Calculated properties

BaS2 (C2/c) by HSE06 → computed least direct gap 2.74 eV, computed band gap with spin-orbit coupling 2.71 eV [measured: BaS2 (C2/c): band gap 2.72 eV (nanostructure, diffuse reflectance)]
Sc$_2$Pd$_3$Zn$_4$ (C2/m) by r2SCAN → resistivity times mean free path along worst axis 24.5 ×10⁻¹⁶ Ω m²